GGA-PBEsol run on Nb5V2 in I4/mmm finished: volume = 16.2 Å³/atom
r2SCAN+D3(BJ) run on C8H6BrN3O2 in P-1 (remark: doubtful: two programs disagree under rVV10) finished: shortest distance from N to its first shell of neighbours = 1.042 Å
r²SCAN run on ordered AgTaSe2.5S0.5 in Cm finished: lattice constant a = 14.72 Å, lattice constant b = 3.516 Å, lattice constant c = 8.110 Å, density = 7.945 g/cm³, mean distance to the nearest neighbour = 2.584 Å, β of the conventional cell = 90.35 °
MACE-MPA-0 (machine-learned potential) run on V2Pt3 in Immm, +3% biaxial strain in the (100) plane finished: volume = 15.2 Å³/atom
r²SCAN run on IrNi3Ti6Al2 in P3m1 finished: density of states within about 0.4 eV of the Fermi level = 0.791 states/eV per atom, spin polarisation near the Fermi level = 13.33 %, largest spin moment on one atom = 0.679 μB
r²SCAN run on silica (SiO2) in Fd-3m, +4.5% uniaxial strain along [111], other dimensions held finished: theoretical smallest direct gap = 5.730 eV [expt.: unstrained SiO2 (P42/mnm): optical gap 8.75 eV (single crystal, 290 K, optical absorption threshold)]
r²SCAN run on Cs2PdCdBr6 in I4/mmm finished: onset of strong absorption (10 per μm) = 1.178 eV, refractive index at 589 nm = 2.490, extinction coefficient at 589 nm = 0.284, refractive index at 193 nm = 2.123, extinction coefficient at 193 nm = 0.518
HSE run on Hg6ZnCd5Se4Te8 in Fmm2, +3.6% shear strain between [100] and [010] finished: theoretical smallest direct gap = 0.468 eV